strontium copper tungstate (No. 87)
functional: r²SCAN
bulk over shear modulus: 2.38
longitudinal sound speed: 5.64 km/s
transverse sound speed: 2.93 km/s
mean sound speed: 3.28 km/s
Debye temperature: 422 K
minimum lattice thermal conductivity: 1.2 W/(m K)
experiment: Debye temperature 361 K (polycrystal, calorimetric, T^3 term of the heat capacity below 10 K)